Calculated properties

Within r2SCAN, Th2Pt3Si in P4/nmm (no spin) is found to have a volume of 21 Å³/atom.
Within r2SCAN, Fe<sub>3</sub>Ga<sub>2</sub>Ir<sub>3</sub> in P4/nmm is found to have a volume of 13 Å³/atom.
SnTeTi in P4/nmm was studied in r2SCAN, where its volume equals 22 Å³/atom.
C<sub>2</sub>SiTa<sub>6</sub> in I4/mcm was studied in r2SCAN, where its volume equals 15 Å³/atom.
CoCrO2(OH)2 in Pmc21 was studied in r2SCAN, where its volume equals 8 Å³/atom.
Within r2SCAN, IrLa<sub>2</sub>Si in Cmc2<sub>1</sub> is found to have a volume of 25 Å³/atom.
Ir<sub>3</sub>RhS<sub>6</sub> in R3 was studied in r2SCAN, where its volume equals 16 Å³/atom.
Within PBE, cubic Rb2LiYF6 in Fm-3m is found to have a volume of 16 Å³/atom.
2H-CuFeO<sub>2</sub> in P6<sub>3</sub>/mmc was studied in r2SCAN, where its volume equals 11 Å³/atom. In the lab, CuFeO2 (P63/mmc) shows a volume of 11.42 Å³/atom (diffraction).
Within PBE, TiNiSi-type CoGeMn is found to have a volume of 13 Å³/atom.
Within PBE, Cs<sub>2</sub>F<sub>6</sub>LiLu in Fm-3m is found to have a volume of 18 Å³/atom.
Pt<sub>7</sub>Rb<sub>2</sub> in P-3m1 was studied in r2SCAN, where its volume equals 20 Å³/atom.
Within r2SCAN, Cl<sub>6</sub>LaRb<sub>3</sub> in Fm-3m is found to have a volume of 40 Å³/atom.
Within r2SCAN, AuCaSn in Imm2 is found to have a volume of 24 Å³/atom. Experimentally, AuCaSn (Pnma) has a volume of 23.54 Å³/atom (diffraction).
Within r²SCAN+rVV10, KCu2F6 in Ima2 is found to have a volume of 14 Å³/atom.
Within r2SCAN, Al<sub>5</sub>CeLu<sub>2</sub>Sc<sub>2</sub> in R-3m is found to have a volume of 21 Å³/atom.